{"compound": "orthorhombic RuNi5 intermetallic", "space_group": "Pmmn", "system": "(001) surface, film 10.0 angstroms in thickness", "method": "DFT-HSE06", "density of electronic states g(E) within roughly 0.2 eV on either side of the Fermi level [states/eV per atom]": 0.243, "spin polarization near the Fermi level [%]": -15.00, "largest single-site spin moment (m_max) [Bohr magnetons]": 2.247}
{"compound": "In2AsSb", "space_group": "I-42d", "method": "MS-B86bl", "calculated band-gap energy [eV]": 0.0, "expt.": "InAs0.50Sb0.50 (alloy, zinc blende, F-43m): band gap = 0.11 eV (film, 5 K, magneto-infrared transmission)"}
{"compound": "L12 PdCu3", "system": "As incorporated on the Cu sublattice, with 8.33% arsenic", "method": "PBEsol+DMFT", "maximum dynamically screened moment of a d shell in the paramagnetic state [Bohr magnetons]": 0.013, "max. instantaneous d moment [Bohr magnetons]": 0.635}
{"compound": "monoclinic HfTaTe2Se2", "space_group": "P2/m", "method": "r²SCAN+rVV10", "density of electronic states g(E) within roughly 0.4 eV on either side of the Fermi level [states/eV per atom]": 0.405}
{"compound": "monoclinic Ag2Cu3NiSn2 intermetallic", "space_group": "Pm", "system": "neutral Ag-on-Cu antisite (site 3 of 3), 32-atom host supercell", "method": "r²SCAN+rVV10", "density of electronic states g(E) within roughly 0.4 eV on either side of the Fermi level [states/eV per atom]": 0.346}
{"compound": "Mg2Cd3HgTe6", "space_group": "P-4m2", "system": "In substituting for Mg, 1 in 8", "method": "PET-OMAD-S (machine-learned potential)", "energy of substitution [eV]": 1.2}
{"compound": "orthorhombic ordered CuIn0.5Al0.5O2", "space_group": "Pmma", "system": "Mg incorporated on the Cu sublattice (site 1 of 2), site fraction 1/8", "method": "DFT (LDA)", "energy of substitution [eV]": -1.1}
{"compound": "tetragonal RuIr2NiAl4 intermetallic", "space_group": "P4mm", "system": "neutral Ru-on-Ir antisite (14-fold site), 32-atom cell, μi = μi(pure element)", "method": "PET-OMat-S (machine-learned potential)", "defect formation energy [eV]": 0.2}
{"compound": "hexagonal V2FePt6 intermetallic", "space_group": "P-62m", "system": "(10-10) surface, film 12.7 angstroms in thickness", "method": "DFT-r2SCAN", "remark": "not the ground state", "net magnetization [Bohr magnetons per atom]": 0.6}
{"compound": "orthorhombic Ta2O5 (tantalum pentoxide)", "space_group": "Pmmn", "system": "Mn incorporated on the Ta sublattice, with 12.5% manganese", "method": "PBE0", "calculated largest energy gap near the Fermi level [eV]": 2.887, "calculated occupied-unoccupied gap [eV]": 2.887, "net magnetic moment of the simulation cell (spin only) [Bohr magnetons]": 2, "largest single-site spin moment (m_max) [Bohr magnetons]": 2.847, "expt.": "undoped Ta2O5 (phase not stated): band gap = 3.85 eV (crystalline)"}
{"compound": "tetragonal Ti5In11 intermetallic", "space_group": "P4mm", "system": "Zn incorporated on the In sublattice (site 6 of 7), site fraction 1/22", "method": "DFT-PBEsol", "density of electronic states g(E) within roughly 0.4 eV on either side of the Fermi level [states/eV per atom]": 0.573}
{"compound": "monoclinic iridium indium oxide IrInO4", "space_group": "P21/c", "system": "N incorporated on the O sublattice (next to 2 In and 1 Ir), site fraction 1/16", "method": "MACE-MPA-0 (machine-learned potential)", "energy of substitution [eV]": 3.8}